Calculations on wurtzite AlN with Sc on 25% of the cation sites ((0001) film at -3% biaxial strain, one quasi-random Al36Sc12N48 cell) with DFT-LDA (remark: the same calculation in HSE06 missed its lab check) yield a calculated band gap (counting any defect levels) of 3.6 eV.

Calculations on the third transition state for Si–N bond cleavage by aqueous OH⁻ in the silicon nitride cluster model Si(NHSiH3)2(NH2)-NH2 (3 further explicit waters, etchant at 1 mol/L, associative path; at this point: Si-N breaks) with ωB97M-V/SMD//B3LYP-D4 yield a Si-N Wiberg bond order (bond to the leaving group) of 0.23, an intrinsic atomic orbital charge on the central Si of 1.73 e and an intrinsic atomic orbital charge on the leaving N of -0.79 e.

With RPBE, we obtain for TaLiO3 (R3c, no. 161) (LiNbO3-type phase, uniaxially strained normal to (11-20), no Poisson relaxation) (remark: not checked against measurements) an ideal strength in uniaxial strain (first peak of the true stress) of 7.49 GPa and an engineering tensile strain at the peak stress of 10.7 %.

Calculations on ring cleavage of surface-bound cyclo[CCHCHCCHCH] to give the open-chain species CHCHCCHCHC* on W(110) with optB88-vdW//rev-vdW-DF2 (remark: not checked against measurements) yield a reaction energy (each species adsorbed separately) of -1.39 eV.

Calculations on substitutional Cl on the N site in AlN (uncharged defect, chlorine relaxed away from the ideal site) with HSE06 hybrid DFT yield a distance from Cl to Al (the nearest Al among the neighbors of Cl and of its starting site) of 2.14 Å, a stretching force constant between Cl and Al (the nearest Al among the neighbors of Cl and of its starting site) of 9.8 eV/Å², a distance from Cl to Al (the 2nd to 4th nearest Al among the neighbors of Cl and of its starting site) of 2.35 Å and a stretching force constant between Cl and Al (the 2nd to 4th nearest Al among the neighbors of Cl and of its starting site) of 3.5 eV/Å².

With CCSD(T) with measured sublimation enthalpies and rev-vdW-DF2's formation energy of the solid, we obtain for NiSi2(s) formation via Ni(PF3)4(g) + 2 SiH2Cl2(g) → NiSi2(s) + 4 PF3(g) + 4 HCl(g) a reaction enthalpy at 298 K of 3.39 eV.

Calculations on a Ga atom (neighbours O at 1.85, 1.85, 1.86 and 1.88 Å; nearest metal Zn at 3.01 Å; 3.12 Å from the defect) at interstitial H (charge 0; as H on metal; nearest metals Zn at 1.7 Å, Zn at 1.9 Å, Ga at 3.1 Å, Zn at 3.4 Å and Ga at 3.6 Å) in amorphous Ga-Zn oxide (Ga:Zn = 1:1) with r2SCAN meta-GGA (remark: a learned potential made the glass; the structure isn't a minimum in HSE06; this form is never the stable one in HSE06) yield a net s spin on the atom (in its PAW sphere) of -0.002 electrons, a net p spin on the atom (in its PAW sphere) of -0.003 electrons and a net d spin on the atom (in its PAW sphere) of 0.001 electrons.

Calculations on CdCl2-type NiI2 with r2SCAN+rVV10//rev-vdW-DF2 (remark: open d shells are described poorly without a U; only collinear orders in a small cell were searched) yield a net magnetic moment per formula unit of 0.00 μB and a largest atomic moment of 1.39 μB. As measured, it has an ordered moment of 1.6 μB (for Ni, at 4.2 K).

With a collision-limit estimate on PBE0-D3(BJ), we obtain for the gas-phase reaction SiMe3(dmae) → SiMe3 + dmae (dmae: 2-dimethylaminoethoxo) (remark: not checked against measurements) a log10 of an upper bound on the high-pressure rate constant in s⁻¹ (200 °C) of -29.5, a log10 of an upper bound on the high-pressure rate constant in s⁻¹ (300 °C) of -20.8 and a log10 of an upper bound on the high-pressure rate constant in s⁻¹ (400 °C) of -14.7.

Calculations on a Ga atom (bonded to 5 O at 1.88 to 1.96 Å; 5.2 Å into the amorphous InGa3Zn2O8 from the interface) in a stack of a-Al2O3 on a-InGa3Zn2O8 with PBEsol ΔSCF on HSE06 geometries (remark: atoms' shifts narrowly missed their lab check; one small model of the interface) yield a core-level Ga 2p binding-energy shift (relative to the mean line inside the amorphous InGa3Zn2O8) of -0.16 eV, an initial-state part of the Ga 2p shift (relative to the mean line inside the amorphous InGa3Zn2O8) of -0.17 eV and a final-state (screening) part of the Ga 2p shift (relative to the mean line inside the amorphous InGa3Zn2O8) of 0.01 eV.

Calculations on a Nb atom (bonded to 5 Cl, and to Al of the surface) of intact adsorbed NbCl5 on clean RuAl(110) surface (adsorbed at an areal density of 1.00/nm²) with PBEsol ΔSCF on r2SCAN+rVV10 geometries (remark: its lab check passed, but had no case like this; its calibration, in a metal, may not carry over; at best metastable, as a reacted form is lower; less sure for a transition metal in a compound) yield a core-level Nb 3d5/2 binding energy (from the Fermi level, calibrated to one measured line) of 204.47 eV.

Calculations on CH2CCHC adsorbed on Co/Si-terminated CoSi2(110) with optB88-vdW//rev-vdW-DF2 (remark: the same calculation in rev-vdW-DF2 missed its lab check) yield a formation energy (against CH4(g) and H2(g)) of 4.71 eV.

Calculations on an isolated slab with 6 metal-atom layers built from bulk ferroelectric Pca21 ZrO2 in the (001) orientation (titanium substituted for zirconium in the surface cation layer on the positive polar side, 1 per 53 Å² (1×2) cell, each cell with 2 OH⁻ added on the positive side and 2 H⁺ on the negative, polar axis along c) with r2SCAN+rVV10 (remark: not checked against measurements; sensitive to the arrangement of H; the k-mesh can miss a band edge) yield an ionisation energy (polarization's positive face) of 6.74 eV, an ionisation energy (polarization's negative face) of 5.91 eV, an electron affinity (polarization's positive face) of 3.10 eV, an electron affinity (polarization's negative face) of 2.28 eV and a calculated band gap (counting any surface states) of 3.6 eV.

With LAK + Boltzmann transport with a constant relaxation time, we obtain for HfCd (P4/nmm) (r2SCAN structure) (remark: the same calculation in r2SCAN missed its lab check on Hall coefficients for a constant mean free path; a component's sign depends on the scattering that is assumed) an ordinary weak-field Hall coefficient at 295 K (negative if electron-like) (field along a) of 6.20 ×10⁻¹⁰ m³/C, an ordinary weak-field Hall coefficient at 295 K (negative if electron-like) (field along c) of 0.428 ×10⁻¹⁰ m³/C and an ordinary weak-field Hall coefficient at 295 K (negative if electron-like) (averaged over directions) of 4.28 ×10⁻¹⁰ m³/C.

With HSE06 ΔSCF on r2SCAN geometries, we obtain for an O atom (neighbours Ga at 1.82 Å (which has 4 O), Zn at 2.02 Å (5 O), In at 2.14 Å (6 O); 2.63 Å from the defect) at an O vacancy holding one H (charge -1; as H on metal; the missing O was bonded to 1 In, 1 Ga and 1 Zn; nearest metals Zn at 1.9 Å, In at 2.2 Å, Ga at 2.4 Å, Ga at 3.0 Å and Ga at 3.4 Å) in amorphous oxide with a metal composition of In:Ga:Zn = 2:1:1 (remark: not checked against measurements; a learned potential made the glass; metals trap two of the electrons, and in HSE06 such forms are almost never as stable as charge +1; includes a lasting rearrangement of the glass; without the cell's charged background, about 0.2 eV higher per unit of positive charge) a core-level O 1s binding-energy shift (relative to its element's mean in the defect-free film) of -0.20 eV.

Calculations on the reaction Ti(N(CH3)2)(NH)* → Ti(HN(CH3)2)N* on N/Ti-terminated TiN(100) with optB88-vdW//rev-vdW-DF2 (remark: this method puts whole depositions too far uphill) yield a reaction energy (each species adsorbed separately) of 1.21 eV.

Calculations on a surface O atom (bonded to H, and to S of the adsorbate; accepting an H bond from O, donating an H bond to O; 0.5 Å above the adsorbate-free surface's top heavy atom) beside reacted atomic S (turned into HOS (with OH from the slab, on Si)) on α-cristobalite SiO2(101) with 4.9 Q³ silanols/nm² (adsorbed at an areal density of 0.61/nm²) with r2SCAN+rVV10 (remark: other products may be lower) yield a bond length O-H of 0.98 Å, a bond length O-S (to the adsorbate) of 1.69 Å, a hydrogen-bond length from H to its acceptor (accepted from O) of 1.80 Å and a hydrogen-bond length from H to its acceptor (donated to O) of 1.81 Å.

With HSE06 on r2SCAN geometries, we obtain for an In atom (with a share of the trapped electrons; neighbours O at 2.08, 2.10 and 2.20 Å; nearest metal Zn at 2.64 Å; 3.13 Å from the defect) at interstitial H (charge -1; as a hydroxyl; nearest metals Ga at 2.4 Å, Ga at 2.5 Å, In at 2.6 Å, Zn at 3.0 Å and In at 3.1 Å) in amorphous oxide with a metal composition of In:Ga:Zn = 5:1:3 (remark: such values missed their lab check, which had only other elements; a learned potential made the glass; it may ionize in a larger cell; metals trap two of the electrons, and in HSE06 such forms are almost never as stable as charge +1; includes a lasting rearrangement of the glass) a quadrupole coupling C_Q of ¹¹⁵In of 260 MHz and a field-gradient asymmetry η of 0.63.

With HSE06 on r2SCAN+rVV10 geometries, we obtain for tetragonal (P42/nmc) ZrO2 with Ce on 12.5% of the cation sites, the dopants occupying adjacent cation planes in turn, normal to the b axis of the polar phase (Zr28Ce4O64 periodic cell, no epitaxial constraint, relaxed lattice) (remark: not checked against measurements) a calculated band gap (counting any defect levels) of 4.1 eV.

Calculations on an isolated Mg⁰–Rh⁰ atom pair (lowest-energy state found, zero impact parameter, as a function of c.m. collision energy) with scalar-relativistic CCSD(T) (remark: not checked against measurements) yield a distance of closest approach (at 1000 eV) of 0.507 Å and a distance of closest approach (at 3000 eV) of 0.3376 Å.

With ωB97M-V//ωB97X-D3(BJ), we obtain for gaseous Ta(NtBu)(NEtMe) (name: (tert-butylimido)(ethylmethylamido)tantalum) a change in the cation's energy on relaxing from the neutral's geometry (the cation is rearranged) of -0.33 eV and a change in the anion's energy on relaxing from the neutral's geometry of -0.30 eV.

Calculations on the band of the antisymmetric stretch of H bonded to two Si (one mode per cell) at the reacting site after the step Si2H6(g) → Si2H5* + H* (at the two atoms of one dimer (bare Si and bare Si)) on clean Si(001)-2×1 (2.4 nm² cell) with GGA-PBEsol (remark: not checked against measurements; the product may have lower forms; rough, from few k-points) yield an infrared intensity (per cell, summed over both in-plane directions) of 830 km/mol.

With ωB97M-V//ωB97X-D3(BJ), we obtain for gaseous C2F5CH2OH (name: 2,2,3,3,3-pentafluoro-1-propanol) a change in the cation's energy on relaxing from the neutral's geometry of -0.67 eV.

Calculations on an isolated Na⁰–Cr⁰ atom pair (ΔE = E_pair − ΣE_atom, lowest electronic state identified) with scalar-relativistic MP2 (remark: not checked against measurements; less sure, as one determinant describes the pair poorly) yield an interaction energy (2 Å apart) of 1.117 eV, an interaction energy (2.2 Å apart) of 0.332 eV, an interaction energy (2.4 Å apart) of -0.107 eV and an interaction energy (2.6 Å apart) of -0.331 eV.

With PBEsol on r2SCAN+rVV10 geometries, we obtain for a free-standing (-111) film of 6 cation layers cut from monoclinic (P21/c) HfO2 (bare, doped with 1 La for Hf and 1 interstitial H per 44 Å² cell, dopants in the second cation layer) (remark: not checked against measurements) a solution energy (taking up hexagonal La2O3 and H2O and giving off monoclinic HfO2) of 0.810 eV per La and a change on doping in the vacuum-level step (face near the dopants minus far face) of 0.61 eV.

With B3LYP-D4/C-PCM, we obtain for the second transition state in the aqueous oxidation of the Si-Si bond of SiH2(SiH3)-SiH3 (a cluster model of silicon) by H2O2 with F⁻ (3 further explicit waters, etchant at 1 mol/L, its parts already together, multistep oxidation; at this point: Si-O forms, Si-Si breaks, O-O breaks and 4 H transfers) a Si-Si distance (bond to the leaving group) of 2.463 Å, a magnitude of the imaginary frequency of 526 cm-1, a Si-O distance (forming bond) of 2.552 Å and an angle between the forming bond and the bond to the leaving group of 42 degrees.

Calculations on wurtzite AlN alloyed with In and Lu at 8.33% and 8.33% of the cation sites, respectively (fully relaxed, single Al40In4Lu4N48 SQS) with DFT-LDA (remark: the same calculation in r2SCAN+rVV10 missed its lab check) yield an electromechanical coupling kt² of 8.6 %.

Calculations on lanthanum substituted on the hafnium site at the 180° domain wall on (100) in ferroelectric Pca2_1 HfO2 (with the tetragonal pattern reversed and the polar layers in register, charge -1, defect at (0, 0, 0) of the non-polar parent's cell, one defect per 51 Å² of wall) with r2SCAN+rVV10 yield a shortest bond of La (at its best place at the wall) of 2.21 Å, a Bader charge of La (at its best place at the wall) of 2.13 e, a shortest bond of La (in its preferred domain) of 2.21 Å and a Bader charge of La (in its preferred domain) of 2.14 e.

With r2SCAN+rVV10, we obtain for NH3 adsorbed on bare rutile TiO2(110) (coverage 0.87 per nm², intact) a shortest bond from adsorbate N to surface Ti of 2.23 Å, a shortest hydrogen bond (N-H···O, from the adsorbate's H to the acceptor) of 2.29 Å and a largest change in N-H bond length on adsorption of 0.007 Å.

Calculations on an isolated Ne⁰–Hg⁰ atom pair (lowest-energy state found, zero impact parameter, as a function of c.m. collision energy) with scalar-relativistic LDA (remark: not checked against measurements) yield a distance of closest approach (at 1 eV) of 2.105 Å, a distance of closest approach (at 3 eV) of 1.836 Å, a distance of closest approach (at 10 eV) of 1.540 Å, a distance of closest approach (at 30 eV) of 1.280 Å, a distance of closest approach (at 100 eV) of 0.999 Å and a distance of closest approach (at 300 eV) of 0.757 Å.

Calculations on GaNi2 (P6_3/mmc, no. 194) (r2SCAN lattice parameters and atomic positions) with HSE06 + Boltzmann transport with a constant mean free path (remark: not checked against measurements; the lattice has imaginary phonons at 295 K in one or more functionals) yield a transverse orbital magnetoresistance Δρ/ρ (averaged over three axes, with field times mean free path at 100 T nm) of 0.44 %, a transverse orbital magnetoresistance Δρ/ρ (averaged over three axes, with field times mean free path at 1000 T nm) of 16 %, a longitudinal orbital magnetoresistance Δρ/ρ (averaged over three axes, with field times mean free path at 100 T nm) of 0.17 % and a longitudinal orbital magnetoresistance Δρ/ρ (averaged over three axes, with field times mean free path at 1000 T nm) of 4.4 %.

With r2SCAN+rVV10, we obtain for NEt3 adsorbed on bare β-Mo2N(001) (molecular adsorption, coverage 0.69 nm⁻²) (remark: the surface is metastable, as it has a lower form) a net Bader charge on the adsorbate of -0.06 e and a work function change on adsorption of -0.89 eV.